First-principles data

[mTASK] tetragonal SnMg₂SiAs₄ (I4̄, no. 82), (100) biaxial strain, ε = -2%: median of the energy distribution of optical transitions = 5.498 eV
[TM] Pd2Zn3 (P-3m1), +3% biaxial strain in the (0001) plane, other dimensions held: DOS within ~0.2 eV of EF = 0.379 states/eV per atom, E_strain = 19.07 meV atom⁻¹, average in-plane normal stress (+ tensile, − compressive) = 6.818 GPa
[r²SCAN] monoclinic CrSc₃N₄ (P2/c, no. 13): maximum local spin moment = 2.715 Bohr magnetons
[SevenNet-l3i5 (machine-learned potential)] tetragonal Zn₂FeMn (I4/mmm, no. 139), at 3 GPa: bulk modulus B = 163 GPa
[AM05] orthorhombic indium(I) bromide (Cmcm, no. 63), (010) biaxial strain, ε = -3%: mean atomic volume = 31 A^3/atom [measured: unstrained InBr (Cmcm): volume = 32.67 Å³/atom (diffraction)]
[BEEF-vdW] tetragonal RhRb₅SeO₂ (P4/mmm, no. 123): bulk modulus B = 19 GPa
[HSE] orthorhombic AgZrSb (Pnma, no. 62): formation energy from the elements = -0.4 eV/atom
[PET-OMAD-S (machine-learned potential)] monoclinic sodium hydrogen selenide (P2₁/m, no. 11), strained +1.5% in shear between [001] and [010]: E_strain = 0.047 meV atom⁻¹, shear stress τ = 0.034 GPa
[v2-sregTM] tetragonal In₅NiMn₄ (P4/mmm, no. 123): DOS within ~0.2 eV of EF = 0.673 states/eV per atom, near-EF spin polarization = -44.38 %, maximum local spin moment = 3.502 Bohr magnetons
[r²SCAN] NiAuIn3 (P2/m): DOS within ~0.2 eV of EF = 0.307 states/eV per atom
[GGA-PBEsol] tetragonal sodium tellurate (I4/mmm, no. 139): electron effective mass = 0.48 m0
[r²SCAN] Ta4V5 (P-3m1): formation energy from the elements = 0.0 eV/atom
[GGA-PBEsol] rhombohedral Al₄NiRh₂ (R3̄m, no. 166), (0001) biaxial strain, ε = -4.5%: mean atomic volume = 13 A^3/atom
[DFT-LDA] tetragonal Co₄FeRe₃ (I4/mmm, no. 139) (remark: doubtful: it includes the strain energy of another functional's geometry): formation energy from the elements = 0.0 eV/atom
[B3LYP] Rb2NaBi (P63/mmc), on the lattice of K2NaBi: computed minimum direct energy gap = 0.967 eV
[GGA-PBEsol] hexagonal SrKCO₃F (P6̄m2, no. 187): formation energy from the elements = -2.5 eV/atom